| crystal | space group | functional | remark | K0 [GPa] | measured |
|---|---|---|---|---|---|
| In₃Al₂Ga₂P₂As₅ | Cm, monoclinic | r2SCAN | - | 69 | - |
| ZrTa₂ | P6₃/mmc, hexagonal | EAM (force field) | - | 142 | - |
| ScNiCu | Cmcm, orthorhombic | PBEsol | - | 129 | - |
| Pt₅Ge₂ | C2/c, monoclinic | PET-MAD-S 1.6 (machine-learned potential) | doubtful | 197 | - |
| Y₄ZnAl | P4/mmm, tetragonal | PET-OMat-S (machine-learned potential) | - | 49 | - |
| AgTeCl₂F₄ | I4/mmm, tetragonal | PET-MAD-S 1.6 (machine-learned potential) | - | 42 | - |
| PtPd₂Al | I4/mcm, tetragonal | EAM (force field) | doubtful | 202 | - |
| HgZn₂S₂Te | Imm2, orthorhombic | Stillinger-Weber (force field) | - | 78 | - |
| CaMg₂CdTe₄ | I4/mmm, tetragonal | LDA | - | 55 | - |
| Al₃GaNPAs₂ | Cm, monoclinic | PET-MAD-S 1.6 (machine-learned potential) | - | 93 | - |
| Ni7PtAl4 | Pm | PET-OMat-S (machine-learned potential) | - | 176 | - |
| La₂CoSi₂ | C2/m, monoclinic | PET-OMat-S (machine-learned potential) | - | 76 | - |
| FeCo₃ | P-3m1, trigonal | PBEsol | - | 252 | - |
| Nb₂IrSi₂ | P4/mbm, tetragonal | PBEsol | - | 222 | - |
| BaPtGaSnGe | Aem2, orthorhombic | PET-OMAD-S (machine-learned potential) | - | 72 | - |
| MgSnCoF6 | P312 | PBEsol | - | 75 | - |
| Nb₄Rh₄As₃P | Pm, monoclinic | PET-MAD-S 1.6 (machine-learned potential) | - | 206 | - |
| Lu₂AuCu | Pmc2₁, orthorhombic | PBEsol | - | 92 | - |
| SrMgGaGe2 | I-4m2 | PET-MAD-S 1.6 (machine-learned potential) | - | 50 | - |
| TaNb₂Mo₃ | Cmmm, orthorhombic | PET-OMat-S (machine-learned potential) | - | 214 | - |
| HfTi₃Mn₃Ir | Pmmm, orthorhombic | SevenNet-0 (machine-learned potential) | - | 188 | - |
| indium monoselenide | C2/m, monoclinic | PET-MAD-S 1.6+D3(BJ) (machine-learned potential) | - | 28 | bulk modulus 44 GPa (equation-of-state fit) |
| W2S3Te | P2/m | rev-vdW-DF2 | - | 55 | - |
| W₂PtAl₃ | R-3m, rhombohedral | PBEsol | - | 208 | - |
| AgPd₃Au₂Sn₈ | Pm, monoclinic | PET-MAD-S 1.6 (machine-learned potential) | - | 75 | - |
| Hf₃Zr₃Fe₈In₂ | Cm, monoclinic | PET-OMat-S (machine-learned potential) | - | 152 | - |
| RbAgAu₂Se₂ | C2/m, monoclinic | SG4 | - | 12 | - |
| TiVRhGa | F-43m, cubic | MACE-MPA-0 (machine-learned potential) | - | 184 | - |
| Ta2RuPt | I4/mmm | MACE-MPA-0 (machine-learned potential) | - | 249 | - |
| Cs₂CdGeS₃O | P1, triclinic | MACE-MPA-0 (machine-learned potential) | - | 24 | - |
| HfZr₃Sb₂P₂ | P3m1, trigonal | PBEsol | - | 126 | - |
| NbV₄Fe₅ | P4/mmm, tetragonal | r2SCAN | doubtful | 122 | - |